Calculated properties

Experiment gives NbNi3 (I4/mmm) a volume of 12.14 Å³/atom (diffraction). With DFT (r2SCAN), we obtain for γ''-NbNi<sub>3</sub> (space group I4/mmm) a volume of 12 Å3/atom. As measured, ZnSiP2 (I-42d) has a band gap of 2.13 eV (77 K, pseudodirect, possibly indirect or defect-related; E perpendicular to c, absorption). With MGGAC, we obtain for chalcopyrite-type ZnSiP<sub>2</sub> a computed bandgap of 1.9 eV. With r2SCAN+SOC, we obtain for Ca<sub>2</sub>Rh<sub>2</sub>Ag (space group Immm) an average DOS within approximately ±0.2 eV of the Fermi level of 0.745 states/eV per atom. With hybrid DFT (HSE06), we obtain for HfZrCSe (space group P-6m2) an average DOS within approximately ±0.2 eV of the Fermi level of 0.157 states/eV per atom. With hybrid DFT (HSE06), we obtain for La3Zn2Sn (space group P4/mmm) (on the lattice of La3Zn2Al) an average DOS within approximately ±0.2 eV of the Fermi level of 0.682 states/eV per atom. Calculations on SrK2SiS3Se (space group P1) with DFT (r2SCAN) yield a hole effective mass m<sub>h</sub>* harmonically averaged over directions of 1.423 m_0. Calculations on hcp Ni (space group P6<sub>3</sub>/mmc) (+1.5% shear strain between [1-100] and [11-20]) with PBEsol+DMFT yield a maximum long-time d-shell magnetic moment in the paramagnetic phase of 0.335 Bohr magnetons, a maximum equal-time d-shell moment of 1.041 Bohr magnetons and a quasiparticle mass enhancement 1/Z of 2.314. With DFT (r2SCAN), we obtain for LaNiN2 (space group P4/mmm) a computed bandgap of 0.0 eV. With HSEsol, we obtain for CrFe<sub>4</sub>Ni (space group F-43m) a net magnetization of 2.7 μ_B/atom. With DFT-PBEsol, we obtain for KCaBr3 (space group Cmcm) (-1.5% biaxial strain in the (001) plane) (remark: without LO-TO splitting) a top zone-centre optical mode of 218 cm⁻¹. With DFT (r2SCAN), we obtain for Fr<sub>2</sub>PdH<sub>6</sub> (space group Fm-3m) a static dielectric constant ε<sub>0</sub> of 6. With DFT-PBEsol, we obtain for MoPt2Ag (space group P4/mmm) a C<sub>13</sub> of 170.7 GPa, a C<sub>33</sub> of 304.2 GPa, a C<sub>44</sub> of 97.42 GPa, a VRH Poisson's ratio of 0.312, an isotropic aggregate V<sub>P</sub> of 4.674 km s⁻¹ and a transverse elastic wave velocity in the polycrystal of 2.442 km s⁻¹. Experimentally, AgNbO3 (Pbcm) has a volume of 12.15 Å³/atom (292 K, diffraction). With SCAN, we obtain for AgNbO3 (space group P4mm) a volume of 13 Å3/atom. Calculations on Y<sub>2</sub>TiRh<sub>3</sub> (space group P4/mmm) with DFT (LDA) yield an average DOS within approximately ±0.2 eV of the Fermi level of 0.689 states/eV per atom. Calculations on Ge<sub>3</sub>Si<sub>5</sub> (space group R3m) (+0.8% uniaxial strain along [0001]) with DFT (r2SCAN) yield a volume of 21 Å3/atom. With MACE-MPA-0 (machine-learned potential), we obtain for GeSi<sub>5</sub>C<sub>2</sub> (space group Amm2) (remark: doubtful: it relaxed to a cell whose proportions differ from the given one's by over 8%) a lowest zone-center optical phonon frequency (negative if imaginary) of 112.1 cm⁻¹.